Formula  Space group  System  Functional  Remark  Result  experimental value
GaAl2P2Sb  I-4m2  -  DFT-r2SCAN  -  unit-cell edge length a 4.027 Å; c 17.14 Å; crystallographic density Dx 3.674 g/cm³; average nearest-neighbor distance 2.436 Å; distance from antimony to the closest atom in its first coordination shell 2.605 Å; maximum distance from Sb to its first-shell neighbors 2.605 Å  -
ordered MgSn₀.₅Ge₀.₅O₃  C2/m, No. 12  -  SCAN+rVV10  -  ΔEf -2.29 eV per atom  -
Ir2In2B  C2/m  -  HSE12s+SOC  -  average volume per atom 15.7 Å³ per atom  -
ordered AgBr₀.₂I₀.₈  I4/mmm, No. 139  -  r²SCAN+D4  -  average volume per atom 27.4 Å³ per atom  -
RbBe₂F₅  C2, No. 5  -  DFT-r2SCAN  -  static dielectric constant 4.5  -
MnFe₂Al₃  P4/mmm, No. 123  -  WC  -  net magnetization 0.54 Bohr magnetons per atom  -
Co₂SbAsSe₂  P2₁, No. 4  -  DFT-PBEsol  -  Voigt–Reuss–Hill shear modulus 91.25 GPa; Hill-averaged Young's modulus 222.7 GPa; polycrystalline Poisson's ratio ν (Hill average) 0.221; polycrystalline longitudinal elastic wave velocity vl 5.640 km s⁻¹; transverse sound velocity vt of the polycrystalline aggregate 3.377 km s⁻¹  -
V₃TaN  Pm-3m, No. 221  -  DFT-PBEsol  -  calculated bandgap 0.00 eV  -
Mo₂Ni  I4/mcm, No. 140  -  EAM (force field)  -  Voigt–Reuss–Hill shear modulus 128.1 GPa; Hill-averaged Young's modulus 327.9 GPa; stiffness matrix element C11 418.5 GPa; stiffness matrix element C12 186.6 GPa; stiffness matrix element C13 163.8 GPa; stiffness matrix element C33 375.3 GPa  -
ordered Sn₀.₅Ge₀.₅S  Pm, No. 6  -  r²SCAN+rVV10  without LO-TO splitting  highest phonon wavenumber at q = 0 (without LO–TO splitting) 278 cm⁻¹  -
Cu₂In₂SnSb  P-4m2, No. 115  -  DFT-PBEsol  -  average volume per atom 21.4 Å³ per atom  -
Ga4P3Sb  Amm2  -  GFN1-xTB (tight binding)  without LO-TO splitting  highest phonon wavenumber at q = 0 (without LO–TO splitting) 310 cm⁻¹  -
LaCuTe₂  Pmma, No. 51  -  DFT-r2SCAN  -  calculated lowest direct band-gap energy E_dir 0.566 eV  -
IrRh₅Si₄  C2/m, No. 12  -  MACE-MPA-0 (machine-learned potential)  -  ΔEf -0.78 eV per atom  -
ScMoV4  F-43m  -  DFT (LDA)  -  N(E) within ~0.2 eV of EF 1.769 states/eV per atom  -
zinc-blende MgSe  -  +1.2% biaxial strain in the (111) plane  DFT-PBEsol  -  average volume per atom 26.5 Å³ per atom  -
K₂NbO₃F  I4mm, No. 107  -  DFT-r2SCAN  -  ΔEf -2.82 eV per atom  -
Li₂CrOF₅  Cm, No. 8  -  DFT-HSE06  -  ΔEf -2.60 eV per atom  -
ZrTe₂S₆  C2/m, No. 12  -1% biaxial strain in the (001) plane  HSE06+D3(BJ)  -  average volume per atom 22.6 Å³ per atom  -
CaNi₂P₂  I4/mmm, No. 139  -  DFT (LDA)  -  N(E) within ~0.2 eV of EF 0.410 states/eV per atom  -
LiScTe₂  P-3m1, No. 164  -  DFT-r2SCAN  -  crystallographic density Dx 4.902 g/cm³; average nearest-neighbor distance 2.952 Å; unit-cell edge length a 4.150 Å; c 6.974 Å; mean Te-site bond distance (CN = 6) 2.964 Å  -
ZrPtS₃Se  Cm, No. 8  -  rVV10  -  calculated bandgap 0.20 eV  -
Sc₂ZnAl₃  R-3m, No. 166  +0.75% biaxial strain in the (0001) plane  DFT-HSE06  -  N(E) within ~0.2 eV of EF 0.553 states/eV per atom; E(ε) − E(0) 1.320 meV/atom; mean in-plane stress (negative in compression) 1.559 GPa  -
Ca2Rh3Co  R-3m  -  r²SCAN+rVV10  -  calculated bandgap 0.00 eV  -
Ga₇NP₆  I-4m2, No. 119  -  DFT-r2SCAN  without LO-TO splitting  highest phonon wavenumber at q = 0 (without LO–TO splitting) 470 cm⁻¹  -
Y₃PS₂  P-3m1, No. 164  -  DFT (LDA)  -  N(E) within ~0.4 eV of EF 0.375 states/eV per atom  -
NbPt₃  Pm-3m, No. 221  +1% biaxial strain in the (001) plane  BEEF-vdW  without LO-TO splitting  highest phonon wavenumber at q = 0 (without LO–TO splitting) 156 cm⁻¹  -
TiSiO₄  I-4, No. 82  -1.5% biaxial strain in the (001) plane  DFT-HSE06  doubtful: the result may owe much to the strain of another method's geometry  calculated lowest direct band-gap energy E_dir 6.157 eV  -
B₅N₄P  I-4, No. 82  +0.8% uniaxial strain along [001]  SOGGA11-X  -  calculated bandgap 6.19 eV  -
BaAlCuAs₂  I-4m2, No. 119  -  DFT-HSE06  -  calculated lowest direct band-gap energy E_dir 0.742 eV; Voigt–Reuss–Hill shear modulus 30.32 GPa; Hill-averaged Young's modulus 77.77 GPa; stiffness matrix element C11 141.5 GPa; stiffness matrix element C12 14.34 GPa; stiffness matrix element C13 29.99 GPa  -
Cs2Au2TiS4  C222  -  DFT-r2SCAN  -  average volume per atom 27.5 Å³ per atom  -
Ba₃In₂O₆  I4/mmm, No. 139  +4.5% shear strain between [110] and [001]  DFT (LDA)  -  calculated bandgap 0.93 eV  unstrained Ba3In2O6 (tetragonal, I4/mmm): band gap = 2.8 eV (powder)